Computed values

Cd7S5Te2 (space group R3m) | DFT (PBEsol) | E_form -0.53 eV per atom
Ag2 Mg1 Y1 (space group Fm-3m, no. 225) | LAK | atomic volume 22.4 Å³ per atom
Ir4As4TeSe3 (space group R3) | DFT (PBEsol) | conduction-band effective mass 0.65 m_0
B1 Cd2 Cl2 O3 Rb1 (space group R32, no. 155) | GW (G0W0@r2SCAN) | calculated E_gap 4.86 eV
cubic perovskite CsMgCl3 (space group Pm-3m, no. 221), under an applied pressure of 4 GPa | BLYP (remark: without LO-TO splitting) | ω_max(Γ) 257 cm⁻¹
Ca3 Pt6 Sr1 Zn2 (space group R3m, no. 160) | PET-MAD-S 1.6 (machine-learned potential) | transverse acoustic velocity v_T in polycrystalline form 2.198 km s⁻¹ | elastic Debye temperature θ_D 274.1 K
Ag2 Al1 Ga1 O4 (space group I-4, no. 82) | DFT (PBEsol) | lowest optical-branch frequency at the BZ center (negative for an imaginary mode) 40.23 cm⁻¹
Cr8 Ga1 Mg1 (space group P-1, no. 2) | r2SCAN meta-GGA | E_form 0.37 eV per atom
Al1 Nb1 Ti1 W1 (space group I4/mmm, no. 139) | SCAN (remark: doubtful: it includes the strain energy of another functional's geometry) | enthalpy of mixing ΔH_mix from the P4/mmm end members Ti2WAl and Nb2WAl -25.36 meV atom⁻¹
Cs1 F6 K1 Pb1 (space group P3m1, no. 156) | HSE06 hybrid DFT | calculated E_gap 5.87 eV
NiTe (space group R-3m), +1% uniaxial strain along [1-100] | r2SCAN+D3(BJ) | atomic volume 20.9 Å³ per atom [experiment: unstrained NiTe (P63/mmc): volume 18.15 Å³/atom (diffraction)]
Cd2 Ti1 (space group P6/mmm, no. 191) | rMS-RPBEl | atomic volume 19.9 Å³ per atom
Al5 Cu1 Pt2 (space group Pm, no. 6) | DFT (PBEsol) | lowest optical-branch frequency at the BZ center (negative for an imaginary mode) 72.80 cm⁻¹ | dimensionless electron–phonon coupling λ_el-ph 0.455 | electronic mean free path at T = 300 K 7.890 nm
Al1 As2 Ga3 P2 (space group Pmm2, no. 25), under an applied pressure of 1 GPa | PET-OMAD-S (machine-learned potential) | atomic volume 21.2 Å³ per atom
Al1 Fe6 Ga1 Si4 (space group I4/mmm, no. 139) | DFT-LDA | calculated E_gap 0.00 eV
Na2TlPSe4 (space group I-42m), at 4 GPa | r2SCAN meta-GGA | atomic volume 24.8 Å³ per atom